Computed values

AuInSb₂ (space group P4/mmm); DFT-HSE06 (remark: doubtful); mean Fermi velocity 9.625 10⁵ m/s
HfV₂Al₄ (space group I4/mmm); PET-OMat-S (machine-learned potential); formation energy -0.3 eV/atom
Zn4SSeTe2 (space group R3m); HLE16; calculated smallest direct gap 1.692 eV
CaY₂SbN (space group P4/mmm); DFT (LDA) (remark: doubtful: it includes the strain energy of another functional's geometry); formation energy -1.3 eV/atom
Sr₂Ge (space group Fm3̄m); DFT-r2SCAN; lattice constant a 7.649 Å; density 3.679 g/cm³; mean distance to the nearest neighbour 3.312 Å; mean distance from Sr to its 4 nearest neighbours 3.312 Å
RuAu₃ (space group Pm3̄m), constrained to the RuPt₃ lattice; DFT-HSE06; density of states within about 0.2 eV of the Fermi level 0.798 states/eV per atom; mean Fermi velocity 3.834 10⁵ m/s
LaAl2Si2 (space group P-3m1), +3% biaxial strain in the (0001) plane; HISS; density of states within about 0.2 eV of the Fermi level 0.298 states/eV per atom; energy relative to the unstrained cell 16.25 meV/atom; mean in-plane stress, positive in tension 3.782 GPa
Nb₂Ta (space group C2/m); rev-vdW-DF2; formation energy 0.0 eV/atom
InGa₂P₂Sb (space group Imm2), -0.75% axial strain in the [010] direction; DFT (LDA); volume 24 Å³/atom
GeSi₃O₈ (space group Pmmm); DD-r²SCANH; calculated band gap 8.0 eV
Au₂AgPdIn₂ (space group C2); DFT-r2SCAN (remark: doubtful: the cells may differ in a second way, such as a distortion that only some of them made, so their differences needn't come from the stated change); formation energy -0.2 eV/atom
Cu₃Ga₂ (space group C2/m); PET-OMAD-S (machine-learned potential); bulk modulus 114 GPa
CuGaSiSe₄ (space group I4̄); DFT-PBEsol; hole mass (harmonic mean over directions) 0.341 m_e; shear modulus (Hill average) 25.98 GPa; Young's modulus (Hill average) 65.15 GPa; elastic constant C11 67.90 GPa; elastic constant C12 23.36 GPa
zinc-blende GaP (space group F4̄3m); DFT-r2SCAN; lattice constant a 5.451 Å; density 4.129 g/cm³; mean distance to the nearest neighbour 2.361 Å; mean distance from P to its 4 nearest neighbours 2.361 Å [experiment: a = 5.45 Å (300 K), density 4130 kg/m³ (cubic -43m)]
TiMoZn4 (space group P4/mmm); r²SCAN+SOC; density of states within about 0.2 eV of the Fermi level 0.392 states/eV per atom
Ca₂Co₃Au (space group R3̄m), (101̄0) biaxial strain, ε = -2%; DFT-HSE06; volume 18 Å³/atom
Ba₂PbGe (space group C2); vdW-DF2; calculated band gap 0.0 eV
TiNb₂Al (space group P4₂/mmc); DFT-r2SCAN; density 6.308 g/cm³; mean distance to the nearest neighbour 2.619 Å; lattice constant a 5.114 Å; lattice constant c 5.248 Å; mean distance from the Al site to its 12 nearest neighbours 2.884 Å
Mo₃RuCN (space group C2); DFT-r2SCAN; density of states within about 0.4 eV of the Fermi level 0.630 states/eV per atom
TiRh2Al (space group I4/mmm); r²SCAN+SOC; volume 14 Å³/atom
MgPbCdCuTe₄ (space group P2/m); DFT-HSE06; volume 29 Å³/atom
Cu3Au-type Pt₃Pb; DFT-PBEsol; density of states within about 0.2 eV of the Fermi level 0.302 states/eV per atom; mean Fermi velocity 2.967 10⁵ m/s
TiIn₃ (space group I4/mmm); HISS (remark: without LO-TO splitting); highest zone-center phonon 209 cm-1
NaHgBiBr₃Cl₃ (space group P1); DFT-r2SCAN (remark: without LO-TO splitting); highest zone-center phonon 247 cm-1
Zr₂AlC (space group C2/m); DFT-r2SCAN; volume 17 Å³/atom
InGaAlVAs₄ (space group Pm), uniaxial strain ∥ [100]: +2.4%, transverse dimensions constant; DFT-PBEsol; calculated band gap 0.0 eV
SeO₂ (space group P4₂/mbc), (001) biaxial strain, ε = -1%; HSE06+D3(BJ); lowest optical phonon at the zone centre (negative if imaginary) 45.24 cm⁻¹
T′-La₂CuO₄ (space group I4/mmm); DFT-r2SCAN; volume 14 Å³/atom [experiment: La2CuO4 (Cmce): volume 13.63 Å³/atom (diffraction)]
Mg4SnSSe4 (space group R3m); DFT-r2SCAN; electron effective mass 0.30 m_e
InAl₂P₂As (space group Cm); DFT-PBEsol; longitudinal speed of sound in a polycrystal 5.846 km/s; transverse speed of sound in a polycrystal 3.233 km/s; elastic Debye temperature 378.4 K
CaLiLuIn (space group F4̄3m); optB86b-vdW; formation energy -0.2 eV/atom
BaMgZrSe₄ (space group P4/nbm); DFT-PBEsol; static dielectric constant 9